We ran PET-OMAD-S (machine-learned potential) on HgCd3Te4 (I-42m) (remark: without LO-TO splitting) and found that its maximum zone-center phonon frequency (no LO-TO splitting) is 153 cm-1.
When ordered CuAlSe₁.₅Te₀.₅ (C2, no. 5) is calculated with DFT (r2SCAN) (remark: without LO-TO splitting), the maximum zone-center phonon frequency (no LO-TO splitting) is 359 cm-1.
When VReS₃Te (P3m1, no. 156) (on the lattice of MoReS3Te) is calculated with r2SCAN+D3(BJ) (remark: without LO-TO splitting), the maximum zone-center phonon frequency (no LO-TO splitting) is 448 cm-1.
When ordered In₀.₂Al₀.₈As₀.₈Sb₀.₂ (R3m, no. 160) (on the lattice of InAl4P4Sb) is calculated with DFT (PBEsol) (remark: without LO-TO splitting), the maximum zone-center phonon frequency (no LO-TO splitting) is 410 cm-1.
We ran DFT (PBEsol) on ordered PbZr₀.₅Ti₀.₅O₃ (Cm, no. 8) (-4.5% biaxial strain in the (010) plane) (remark: without LO-TO splitting) and found that its maximum zone-center phonon frequency (no LO-TO splitting) is 831 cm-1.
We ran DFT (PBEsol) on Cu₃AsS₄ (Pmn2₁, no. 31) (-0.5% biaxial strain in the (100) plane) (remark: without LO-TO splitting) and found that its maximum zone-center phonon frequency (no LO-TO splitting) is 347 cm-1.
When CaCrBr5Cl (P1) is calculated with r2SCAN+rVV10 (remark: without LO-TO splitting), the maximum zone-center phonon frequency (no LO-TO splitting) is 320 cm-1.
When Ni₄Au (C2/m, no. 12) is calculated with DFT (r2SCAN) (remark: without LO-TO splitting), the maximum zone-center phonon frequency (no LO-TO splitting) is 280 cm-1.
We ran HISS on gadolinium vanadate (P4/nbm, no. 125) (-1% uniaxial strain along [110]) (remark: without LO-TO splitting) and found that its maximum zone-center phonon frequency (no LO-TO splitting) is 884 cm-1. Measurements on unstrained GdVO4 (I41/a) find a highest zone-centre phonon of 830 cm⁻¹ (Raman).
When Zr2VB4 (Immm) (-1.2% biaxial strain in the (001) plane) is calculated with PET-OMAD-S (machine-learned potential) (remark: without LO-TO splitting), the maximum zone-center phonon frequency (no LO-TO splitting) is 899 cm-1.
When HgSnSe₂ (P4/mmm, no. 123) is calculated with SevenNet-l3i5 (machine-learned potential) (remark: without LO-TO splitting), the maximum zone-center phonon frequency (no LO-TO splitting) is 125 cm-1.
When ZrVGa (P4/nmm, no. 129) (on the lattice of ZrVSi) is calculated with DFT (PBEsol) (remark: without LO-TO splitting), the maximum zone-center phonon frequency (no LO-TO splitting) is 297 cm-1.
When ordered Cd₀.₂₅Mg₀.₇₅S₀.₅Te₀.₅ (Pm, no. 6) (+1.5% biaxial strain in the (001) plane) is calculated with DFT (r2SCAN) (remark: without LO-TO splitting), the maximum zone-center phonon frequency (no LO-TO splitting) is 345 cm-1.
When Cs₂YLuS₄ (P3̄m1, no. 164) is calculated with r2SCAN+D3(BJ)-ATM (remark: without LO-TO splitting), the maximum zone-center phonon frequency (no LO-TO splitting) is 308 cm-1.
We ran DFT (PBEsol) on GeSi4C4Sn (I-4) (+0.75% uniaxial strain along [001]) (remark: without LO-TO splitting) and found that its maximum zone-center phonon frequency (no LO-TO splitting) is 758 cm-1.
We ran DFT (r2SCAN) on AlB₄N₅ (R3m, no. 160) (at 20 GPa) (remark: without LO-TO splitting) and found that its maximum zone-center phonon frequency (no LO-TO splitting) is 1325 cm-1.